[HSE06] ordered In0.25Ga0.5Al0.25Sb0.25As0.75 [Amm2]: theoretical electronic band gap = 0.33 eV
[SevenNet-0 (machine-learned potential)] CsCu2BiCl6 [R-3], -2% strain applied along the [0001] axis: volume per atom = 33.9 Å3/atom
[optPBE-vdW] ordered Mg0.8Zn0.2S0.6Se0.4 [R3m], ε_biax = +1% in the (0001) plane: volume per atom = 24.3 Å3/atom
[PET-MAD-S 1.6+D3(BJ) (machine-learned potential)] KBeP [P-6m2]: volume per atom = 20.3 Å3/atom
[rev-vdW-DF2] ordered Ge0.8Sn0.2 [R3m] (remark: doubtful: it includes the strain energy of another functional's geometry): heat of formation = 0.05 eV atom⁻¹
[r2SCAN] CdIn2Te2Se2 [C2]: heat of formation = -0.61 eV atom⁻¹
[r2SCAN] RhNiHg2 [P4/mmm], lattice parameters set to RhNiZn2 values: theoretical electronic band gap = 0.00 eV
[PBEsol] ordered ZnSe0.25S0.5Te0.25 [I-4]: mh* (harmonic average over directions) = 0.306 mₑ, arithmetic mean of the Voigt and Reuss shear moduli = 30.01 GPa, VRH-averaged elastic modulus E = 78.27 GPa, frequency of the highest optical mode at Γ in the computed cell = 306.0 1/cm, mixing enthalpy with respect to I-42m Zn4Se3Te and I-42m Zn4S3Te = -1.727 meV atom⁻¹, ν (Hill average) = 0.304
[rVV10] ordered Hf0.5Zr0.5PtS4 [C2/m]: heat of formation = -1.08 eV atom⁻¹
[DD-r2SCANH] ordered Cd0.25Zn0.75Se [R3m], at 3 GPa: theoretical electronic band gap = 2.43 eV; vs measured: Cd0.25Zn0.75Se (alloy, F-43m): band gap 2.46 eV (film, 15 K, photoluminescence)
[HSE06] pyrochlore Sc2Si2O7, at 2 GPa: theoretical electronic band gap = 5.73 eV
[r2SCAN-L] InBi [F-43m]: average DOS within approximately ±0.4 eV of the Fermi level = 0.114 states/eV per atom
[mBEEF] Ir3Zn [Cmmm]: average DOS within approximately ±0.2 eV of the Fermi level = 0.790 states/eV per atom, mean magnitude of the group velocity on the Fermi surface = 4.849 10⁵ m/s
[PBEsol] NiAuAg2 [R3m]: volume per atom = 15.2 Å3/atom
[PBEsol] Al2Se3 [Cc], ε_biax = -2% in the (001) plane: wavenumber of the lowest-lying optical phonon at the Brillouin zone centre (negative if imaginary) = 49.39 1/cm, mean electronic dielectric constant ε∞ = 6.570, directionally averaged long-wavelength refractive index = 2.563
[SCAN+rVV10] CdGe2Cl6 [C2/m]: mh* (harmonic average over directions) = 1.620 mₑ
[r2SCAN] FrYSe2 [R-3m]: volume per atom = 33.4 Å3/atom
[HSE06] ordered In0.5Ga0.25Al0.25Se [C2], ε_biax = +4.5% in the (001) plane: theoretical minimum direct energy gap = 2.244 eV
[HSE06] MoNi [Pmma], lattice parameters set to MoIr values: wavenumber of the lowest-lying optical phonon at the Brillouin zone centre (negative if imaginary) = 22.49 1/cm
[r2SCAN-L] Ti3Nb [Cmcm]: theoretical electronic band gap = 0.00 eV; vs measured: Ti3Nb (phase not stated): band gap 0 eV (a metal, no gap)
[PBEsol+SOC] Fe2Co [I4/mmm], at 4 GPa: average DOS within approximately ±0.2 eV of the Fermi level = 0.560 states/eV per atom, maximum site-projected spin moment = 2.601 Bohr magnetons, maximum on-site orbital magnetic moment (absolute value) = 0.068 Bohr magnetons
[LDA] YAlO2S [P4mm]: electron band mass = 0.44 mₑ
[WC] In2BiSbTe4 [P2/m] (remark: doubtful: it includes the strain energy of another functional's geometry): heat of formation = -0.20 eV atom⁻¹
[EAM (force field)] tetragonal TaNi3, ε_biax = -2.4% in the (001) plane: volume per atom = 11.6 Å3/atom; vs measured: unstrained TaNi3 (I4/mmm): volume 12.26 Å³/atom (diffraction)